DFT results

compound	symmetry	system	lab value	functional	remark	result
ordered Pd2Ge0.5Si0.5	Pmn2_1, orthorhombic	-	-	SevenNet-0 (machine-learned potential)	-	Voigt–Reuss–Hill shear modulus 20.04 GPa; VRH-averaged elastic modulus E 57.57 GPa
alpha-NiS	P6_3/mmc, hexagonal	started as P63/mmc	-	PBE	-	mean density of states in a window of roughly ±0.2 eV centred on E_F 0.668 states/eV per atom; average band velocity magnitude at E_F 3.311 10⁵ m/s; total energy with respect to the P-3m1 structure 0.00 meV per atom
ordered Ga0.25Al0.75N	P-4m2, tetragonal	-1.2% biaxial strain in the (110) plane	-	r2SCAN	-	ε_zz (z normal to the (110) plane) 1.225 %
MgO6Si2Zn	R3, rhombohedral	-	-	r2SCAN	-	hole effective mass (harmonic mean over directions) 2.204 m₀; Voigt–Reuss–Hill shear modulus 110.0 GPa; VRH-averaged elastic modulus E 281.2 GPa; elastic constant C11 460.5 GPa; elastic constant C12 160.2 GPa
Hf2N5Nb2Ti	Immm, orthorhombic	+1.5% biaxial strain in the (010) plane	-	PBEsol	-	mean atomic volume 10.9 Å^3/atom
half-Heusler FeSbTa	-	+3% uniaxial strain along [110], other dimensions held	-	LDA+SOC	doubtful	electron effective mass m* 0.35 m₀
ordered Hf0.5Ti0.5Cl4	P2, monoclinic	-	-	PET-OMat-S+D3(BJ) (machine-learned potential)	without LO-TO splitting	ω_max(Γ) 444 cm⁻¹
As7La2Ni9V3	P-6, hexagonal	-	-	PBE	-	ΔH_f -0.63 eV atom⁻¹
ScNbSi2	Amm2	-	-	PBEsol	-	mean atomic volume 16.3 Å^3/atom
Pd3Ni5	Pm	-1.2% biaxial strain in the (001) plane	-	PBEsol	-	a 4.427 Å; unit-cell edge length b 2.583 Å; unit-cell edge length c 8.427 Å; mass per unit volume 10.56 g cm⁻³; average nearest-neighbor distance 2.478 Å; min. Pd–1NN distance 2.544 Å
AlCHfW	R3m, rhombohedral	-	-	MACE-MPA-0 (machine-learned potential)	without LO-TO splitting	ω_max(Γ) 499 cm⁻¹
Ge5Si9	R3m, rhombohedral	-	-	PBEsol	-	a 3.896 Å; unit-cell edge length c 66.74 Å; mass per unit volume 3.497 g cm⁻³; average nearest-neighbor distance 2.376 Å; min. Ge–1NN distance 2.388 Å; first-shell Ge bond distance (max.) 2.411 Å
YAg	Cmcm	-	YAg (Pm-3m): volume 23.70 Å³/atom (diffraction)	PBEsol	-	mean atomic volume 23.4 Å^3/atom
BeMg3O4	I-42m, tetragonal	-	-	PBEsol	-	mean atomic volume 10.5 Å^3/atom
GaAl3AsSb3	Cm	-	-	PET-MAD-S 1.6 (machine-learned potential)	-	Voigt–Reuss–Hill shear modulus 30.06 GPa; VRH-averaged elastic modulus E 76.03 GPa; isotropic Poisson ratio (VRH) 0.265; Vickers hardness (empirical model) 4.539 GPa; longitudinal sound velocity v_l (polycrystalline) 4.604 km s⁻¹; v_t (polycrystal) 2.604 km s⁻¹
AsCd	Pbca, orthorhombic	+1.6% biaxial strain in the (001) plane	-	PBEsol	-	mean atomic volume 23.8 Å^3/atom
CaCo2HfO6	R32, rhombohedral	-	-	PBEsol	doubtful: the gap is so narrow that the bands may be inverted	hole effective mass (harmonic mean over directions) 1.940 m₀
Bi2O4Sr	-	ultrathin sheet	-	HSE06@PBE	-	calculated direct band gap 4.246 eV
ordered Mg0.125Zn0.875O	Amm2, orthorhombic	-	-	HSE06	-	calculated band gap 2.66 eV
In4GaP5	Cm	+1.5% biaxial strain in the (010) plane	-	LDA	-	a 13.67 Å; unit-cell edge length b 4.018 Å; unit-cell edge length c 10.10 Å; mass per unit volume 4.698 g cm⁻³; average nearest-neighbor distance 2.466 Å; min. In–1NN distance 2.522 Å
ordered W0.5Mo0.5Si2	Cmmm, orthorhombic	+3% biaxial strain in the (100) plane	-	LDA	-	a 4.451 Å; unit-cell edge length b 8.007 Å; unit-cell edge length c 4.632 Å; mass per unit volume 7.888 g cm⁻³; average nearest-neighbor distance 2.584 Å; min. W–1NN distance 2.584 Å
S3SeSnW	P3m1, trigonal	-	-	r²SCAN+D3(BJ)-ATM	-	mean atomic volume 21.0 Å^3/atom
TiSSe	-	sheet, on the lattice of SnSSe	-	HSE06+SOC	doubtful	ionisation energy 6.18 eV
ordered Cd0.5Zn0.5S	P3m1, trigonal	on the lattice of CdZnSe2	-	PBEsol	-	B_0 34 GPa
MoSe2Te2W	P-6m2, hexagonal	-2% uniaxial strain along [11-20]	-	rev-vdW-DF2	-	unit-cell edge length c 13.67 Å; mass per unit volume 8.487 g cm⁻³; average nearest-neighbor distance 2.630 Å; min. Te–1NN distance 2.703 Å; first-shell Te bond distance (max.) 2.716 Å; average transverse strain 0.386 %
c-BN	-	-	highest zone-centre phonon 1055 cm⁻¹ (zinc blende, UV Raman)	PBEsol	without LO-TO splitting	ω_max(Γ) 1051 cm⁻¹
ordered PbS0.5Se0.5	-	ultrathin sheet	-	LAK	doubtful	ionisation energy 4.43 eV
BaSb2Si	P3m1, trigonal	-	-	PBEsol	-	mean atomic volume 34.0 Å^3/atom
O3SiZn	C2/m, monoclinic	at 6 GPa	O3SiZn (C2/c) at ambient pressure: volume 11.05 Å³/atom (diffraction)	PET-OMAD-S (machine-learned potential)	-	mean atomic volume 9.7 Å^3/atom
YNbO4	P-4m2	-	-	PBEsol	doubtful	electron effective mass m* 0.60 m₀
GdLaRu4Si4	Cmmm, orthorhombic	-	-	PBE	-	mean density of states in a window of roughly ±0.2 eV centred on E_F 0.522 states/eV per atom; spin polarization ratio near the Fermi energy -4.05 %; max. atomic spin moment m_s 6.965 μ_B
O6SnSr2Ti	Amm2, orthorhombic	-	-	PBE	-	mass per unit volume 5.524 g cm⁻³; average nearest-neighbor distance 2.099 Å; a 7.997 Å; unit-cell edge length b 5.721 Å